Computed values

According to HSEsol, VIr (Pm-3m) has a volume of 14 Å3/atom. When VIr (P4/mmm) is measured, the volume is 13.79 Å³/atom (diffraction).

At the DFT (PBEsol) level, Ti2CoSi (F-43m) (on the lattice of Ti2CoGa) (remark: without LO-TO splitting) shows a highest phonon wavenumber at q = 0 (without LO–TO splitting) of 318 cm^-1.

According to r2SCAN meta-GGA, LaHgHfBi3 (P21/m) has a Bi-site bond distance averaged over the first neighbor shell of 3.122 Å.

According to HSE06 hybrid DFT, Ge4Pb3Si (#38) has a min. optical phonon freq. at Γ (imag. as negative) of 25.67 cm^-1.

At the HSE06 hybrid DFT level, monoclinic AlNbO4 (ε_biax = +2% in the (001) plane) shows a calculated Eg (direct) of 5.311 eV.

At the DFT (PBEsol) level, SrZn2O3 (Immm) shows a min. optical phonon freq. at Γ (imag. as negative) of 83.12 cm^-1.

At the AM05 level, AlAuLa (#12) shows a calculated Eg of 0.0 eV.

At the DFT-LDA level, CdPb2Se2Te (#164) (remark: doubtful: the gap is so narrow that the bands may be inverted) shows a direction-averaged hole mass mh (harmonic mean) of 0.660 m0.

According to PET-MAD-S 1.6 (machine-learned potential), GaN2Sb (#160) (remark: doubtful: it relaxed to a cell whose proportions differ from the given one's by over 8%; without LO-TO splitting) has a highest phonon wavenumber at q = 0 (without LO–TO splitting) of 645 cm^-1.

At the r2SCAN+D3(BJ)-ATM level, TiZrSn2Sb2 (P4mm) shows an E_f of -0.4 eV atom⁻¹.

At the r2SCAN meta-GGA level, 4H hexagonal Ag (ε_biax = +2% in the (0001) plane, all other strains zero) shows a min. optical phonon freq. at Γ (imag. as negative) of 48.49 cm^-1.

At the DFT (PBEsol) level, Ru5Ge2Si3 (P4/mmm) shows a bulk modulus of 260 GPa.